Within rVV10, ordered In0.5Al0.5P in No. 115 (ε_biax = +1% in the (001) plane) is found to have a cell volume per atom of 24.0 Å³/atom. Within HSE03, a 2D form of Ge1 S1 Sb2 Te3 (uniaxial strain of +3% in the sheet plane, transverse to the shortest primitive vector) is found to have a calculated minimum direct band gap of 0.472 eV. Within r²SCAN, ZrSnO4 in Pnc2 (on the lattice of TiSnO4) is found to have a mean nearest-neighbour (NN) spacing of 1.979 Å and a mean bond length between the Zr site and its 4 nearest neighbours of 2.019 Å. Lu1 O6 Sc3 in No. 146 was studied in MACE-MPA-0 (machine-learned potential), where its lowest optical phonon frequency at Γ (imaginary shown as negative) equals 152.8 cm-1. Within PBE, CoCu in C2/m (R-3m order) is found to have a cell volume per atom of 11.5 Å³/atom. Within r²SCAN, ordered Nb0.5Ta0.5N in No. 164 (at the lattice parameters of HfTaN2) is found to have an electronic density of states near the Fermi level (within about 0.2 eV) of 0.337 states/eV per atom and an average band velocity magnitude at E_F of 3.947 10⁵ m/s. Cr1 N2 Ta1 in No. 174 was studied in SevenNet-0 (machine-learned potential), where its cell volume per atom equals 10.5 Å³/atom. Al1 N1 Sc3 in No. 221 was studied in LDA, where its cell volume per atom equals 16.2 Å³/atom. In experiments on SnS (Pnma), the formation enthalpy is -100 kJ/mol (298 K). SnS in F-43m was studied in PBEsol, where its ΔH_f equals -0.12 eV atom⁻¹. As2 In7 N2 P3 in No. 8 was studied in GFN1-xTB (tight binding), where its cell volume per atom equals 23.5 Å³/atom. Br1 I1 Na6 O2 in No. 123 (ε_biax = +1% in the (100) plane) was studied in MACE-MPA-0 (machine-learned potential), where its cell volume per atom equals 21.4 Å³/atom. C1 Hf1 W1 in No. 156 was studied in PET-OMat-S (machine-learned potential), where its cell volume per atom equals 14.2 Å³/atom. PtPdHg2 in C2/m was studied in PBE, where its mass density equals 15.59 g/cm³, its mean nearest-neighbour (NN) spacing equals 2.831 Å, its length of lattice vector a equals 8.864 Å, its b equals 3.105 Å, its c equals 5.544 Å and its lattice parameter β (conventional cell) equals 101.1 degrees. Experiment gives BaMnSb2 (I4/mmm) an ordered moment of 3.95 μB (for Mn, at 4 K, by neutron diffraction, on a single crystal). BaMnSb2 in I4/mmm (+3% biaxial strain in the (001) plane, other dimensions held) was studied in LDA, where its max. atomic spin moment m_s equals 3.697 μ_B. Within HSE06, ordered WS1.25Se0.75 in No. 6 (ordering with Pm symmetry, 25% of pairs unlike) (remark: doubtful: it includes the strain energy of another functional's geometry) is found to have a ΔE relative to the Pm ordered structure (35% unlike pairs) of -1.277 meV atom⁻¹. Within MACE-MPA-0+D3(BJ) (machine-learned potential), Ge1 S5 Se3 Sn3 in No. 6 is found to have a bulk elastic modulus of 35 GPa. Within PBEsol, ordered In0.375Al0.625N in No. 6 is found to have a mean bond length between the In site and its 4 nearest neighbours of 2.115 Å. Hf1 Nb1 O8 Ti2 in No. 35 (5 GPa) was studied in PBEsol, where its length of lattice vector a equals 6.566 Å, its b equals 6.633 Å, its c equals 6.050 Å, its mass density equals 6.240 g/cm³, its mean nearest-neighbour (NN) spacing equals 1.968 Å and its shortest O–neighbor distance in the first coordination shell equals 1.928 Å. L10 iron palladium (alternating spin-up and spin-down (001) planes) was studied in PBEsol, where its cell volume per atom equals 13.2 Å³/atom. Within LDA, Li2TaNbO6 in R3 (+2.4% biaxial strain in the (0001) plane, other dimensions held) is found to have a hole eff. mass (directional harmonic avg.) of 2.007 m_0. Within MEAM (force field), PdNi in P-6m2 (-1.5% biaxial strain in the (10-10) plane) is found to have a ΔE vs. the undeformed cell of 5.544 meV atom⁻¹ and an average in-plane normal stress (+ tensile, − compressive) of -4.569 GPa. Within HSE06, CrAlO2Cl2 in Pmm2 (-1.5% uniaxial strain along [010]) is found to have a max. atomic spin moment m_s of 2.926 μ_B. Within r2SCANh, SrZrO2Se in P4/mmm (on the lattice of SrZrO2S) is found to have a calculated minimum direct band gap of 3.132 eV. Au1 Bi1 Co2 O4 in No. 12 (ε_biax = -3% in the (001) plane) was studied in PBEsol, where its electronic density of states near the Fermi level (within about 0.2 eV) equals 0.316 states/eV per atom and its average in-plane normal stress (+ tensile, − compressive) equals -9.373 GPa.